Ag2HfGeO5 (P-1) was studied in r2SCAN, where its formation energy equals -1.8 eV/atom. Within r2SCAN+rVV10, Hf9Ta10O16H13 (I-4m2) is found to have a formation energy of -2.0 eV/atom. HfCrAs (P-62m) was studied in r2SCAN, where its formation energy equals -0.6 eV/atom. YRuSn2 (Cmcm) (spin polarization neglected) was studied in r2SCAN, where its formation energy equals -0.6 eV/atom. Experiment gives BaZrO3 (Pm-3m) a formation enthalpy of -1780 kJ/mol, or -3.689 eV/atom (298 K, Barin's thermochemical tables). cubic BaZrO3 was studied in r2SCANh, where its formation energy equals -3.6 eV/atom. TiMo4Ga2 (Pm) was studied in r2SCAN, where its formation energy equals -0.3 eV/atom. CoPo2 (P-3m1) was studied in r2SCAN+rVV10, where its formation energy equals 0.0 eV/atom. MgZnBeS3 (Cc) was studied in r2SCAN+rVV10, where its formation energy equals -1.3 eV/atom. Within r2SCAN, CrHf3N3 (P4/mmm) is found to have a formation energy of -1.6 eV/atom. Mo2SiO6 (Pnma) was studied in r2SCAN, where its formation energy equals -2.3 eV/atom. PtTiO4 (P-31m) (no spin) was studied in r2SCAN+U, where its formation energy equals -1.9 eV/atom. Within r2SCAN, Pd15P2 (R-3) is found to have a formation energy of -0.3 eV/atom. HfTe2 (P6_3mc) was studied in r2SCAN+rVV10, where its formation energy equals -1.0 eV/atom. Cu2Ta2Se5 (P2_1) was studied in r2SCAN+rVV10, where its formation energy equals -0.7 eV/atom. B2AsP (I-42d) was studied in r2SCAN+rVV10, where its formation energy equals -0.3 eV/atom. Zr11VO24 (P1) was studied in r2SCAN+U, where its formation energy equals -3.7 eV/atom.